First-principles data

Crystal; Space group; Case; Method; Remark; Result; measured
BaAl2O4; P6322; -1.5% uniaxial strain along [0001]; r2SCAN meta-GGA; -; volume 14.8 Å³ per atom; unstrained BaAl2O4 (P6322): volume 14.82 Å³/atom (diffraction)
Ag2Au2SnSb; P4mm; -; HISS; -; volume 20.4 Å³ per atom; -
BaPd2Ge; R-3m; -; SevenNet-l3i5 (machine-learned potential); -; "shear modulus (Hill average) 18.88 GPa; Young's modulus (Hill average) 51.88 GPa; elastic constant C11 114.0 GPa; elastic constant C12 66.66 GPa; elastic constant C13 45.18 GPa; elastic constant C33 88.67 GPa"; -
Mo7Ir; I4/mmm; -; GGA-PBEsol; -; lowest optical phonon at the zone centre (negative if imaginary) 73.95 cm⁻¹; -
RbGaC2O6; R-3; -; mBEEF; doubtful; hole mass (harmonic mean over directions) 5.229 m_e; -
SrNiSeO6; P312; -; HLE16; -; computed smallest direct gap 1.080 eV; -
SrMgIn2; Fm-3m; -; MACE-MPA-0 (machine-learned potential); without LO-TO splitting; highest zone-center phonon frequency 136 cm⁻¹; -
TiRuGe; P63/mmc; -; r2SCAN meta-GGA; doubtful; density of states within about 0.2 eV of the Fermi level 0.581 states/eV per atom; -